Crystal; Symmetry; System; Method; Remark; Result; expt.
Co2PtNi; Pmma; -; r²SCAN; -; "electronic density of states near the Fermi level (within about 0.2 eV) 0.794 states/eV per atom; spin polarization around the Fermi energy -61.78 %; highest spin magnetic moment among all atomic sites 1.973 μB"; -
rock-salt GeSe; Fm-3m; at 2 GPa; vdW-DF; -; average volume per atom 24.3 Å³/atom; GeSe (Pnma) at ambient pressure: volume 22.57 Å³/atom (diffraction)
ordered Ge0.125Si0.875; Cm; under biaxial strain of +0.8% in the (010) plane; Tersoff (force field); -; "E_strain 1.555 meV atom⁻¹; average in-plane stress (σ_xx + σ_yy)/2 (tensile > 0) 1.521 GPa"; -
SnCd3Se4; I-42m; -; DFT-LDA; doubtful: it includes the strain energy of another functional's geometry; formation energy -0.38 eV/atom; -
β-TeO3; -; shear strain of +6.75% between the [1-100] and [11-20] directions; GGA-PBEsol; -; "E_strain 18.07 meV atom⁻¹; shearing stress (τ) 7.324 GPa"; -
Li2CsAsO4; I-42m; -; HSE; -; calculated minimum direct band gap 5.333 eV; -
TiLa3Sb5; P63/mcm; uniaxial strain ε = -3% along [11-20]; HSEsol; -; calculated band gap 0.00 eV; -
B3AlP3As; Pmm2; -; GGA-PBEsol; -; average volume per atom 14.0 Å³/atom; -
VCrMnGe; F-43m; -; PET-OMat-S (machine-learned potential); -; bulk modulus B 165 GPa; -
Zr2AlKO6; Pmmm; -; r²SCAN; -; "mass density 3.986 g cm⁻³; average distance from each atom to its closest neighbor 2.023 Å; unit-cell parameter a 3.947 Å; b 4.104 Å; length of lattice vector c 8.859 Å; K-site bond length averaged over the 8 nearest neighbours 2.824 Å"; -
FeNb8; I4/mmm; -; r²SCAN; -; electronic density of states near the Fermi level (within about 0.2 eV) 0.943 states/eV per atom; -
Ba2BiSbO6; R-3; -; DFT-LDA; -; effective mass of electrons 0.36 mₑ; -
SbNiF6; R-3; at 1.5 GPa; HSE; -; net magnetic moment μ 0.13 μB per atom; -
HfSnW2O10; Cm; -; GGA-PBEsol; -; average volume per atom 13.5 Å³/atom; -
ScNaCs2Cl6; P4/mmm; P4/mmm-type order, 67% pairs of dissimilar atoms; HSE; -; "mass density 3.014 g cm⁻³; average distance from each atom to its closest neighbor 2.760 Å"; -
ZnCl2; -; two-dimensional (2D) nanosheet, -0.75% equibiaxial in-plane strain; DFT-LDA; -; "E_strain 0.834 meV atom⁻¹; avg. in-plane σ_2D (tension > 0) -0.523 N/m"; -
Ti4SrBa5O14; Amm2; -; HSE; -; calculated minimum direct band gap 3.377 eV; -
La2Pt; Pnma; -; GGA-PBEsol; -; electronic density of states near the Fermi level (within about 0.4 eV) 0.986 states/eV per atom; -
C7H4BrNS; P21; at 1.5 GPa; GW (G₀W₀@PBEsol); -; calculated minimum direct band gap 4.137 eV; -
FeCoAl2; P4/mmm; -; WC; -; average volume per atom 11.5 Å³/atom; -
Ti2N2O; C2/m; on the lattice of Zr2N2O; r²SCAN; -; "average distance from each atom to its closest neighbor 1.996 Å; d_avg (Ti site to first-shell neighbours) 2.285 Å"; -
In4Ni2Pt; R-3m; uniaxial strain ε = -1.5% along [0001]; r²SCAN; -; "unit-cell parameter a 4.184 Å; length of lattice vector c 26.64 Å; mass density 9.518 g cm⁻³; average distance from each atom to its closest neighbor 2.619 Å; min. Pt–1NN distance 2.570 Å; maximum first-shell Pt–neighbour separation r_max 2.775 Å"; -
Ni4Pd4Fe; I4/mmm; under biaxial strain of +3% in the (110) plane; r²SCAN; -; average volume per atom 13.1 Å³/atom; -
TiZr2HfTe8; P2/m; at 8 GPa; rVV10; -; average volume per atom 26.0 Å³/atom; -
Ir7Cd; Fm-3m; -; HSE; -; lowest optical-branch frequency at the BZ center (negative for an imaginary mode) 74.18 cm^-1; -
Sc3CP; Cmcm; -; r²SCAN; -; Debye temperature from elastic wave velocities 593.7 K; -
Ga2ScY3Se6; Cm; under biaxial strain of -0.8% in the (100) plane; HISS; -; calculated band gap 0.00 eV; -
InAlGaPdIr2Ta3; Pm; uniaxial strain ε = +1.5% along [001]; r²SCAN; -; "maximum first-shell In–neighbour separation r_max 3.037 Å; mean transverse normal strain -0.489 %"; -
distorted-rutile NbO2; I41/a; -; CAM-B3LYP; -; calculated minimum direct band gap 4.505 eV; -
Ag2AsOF5; Imm2; +2% biaxial strain in the (001) plane, other dimensions held; r²SCAN; -; "optical transition energy (median) 10.51 eV; E_strain 2.649 meV atom⁻¹; average in-plane stress (σ_xx + σ_yy)/2 (tensile > 0) 1.732 GPa"; -
Zn2SeO; P-4m2; -; MACE-MPA-0 (machine-learned potential); -; lowest optical-branch frequency at the BZ center (negative for an imaginary mode) 50.36 cm^-1; -
MoS2; P-6m2; at 2 GPa; evGW0@PBEsol; -; calculated band gap 1.28 eV; -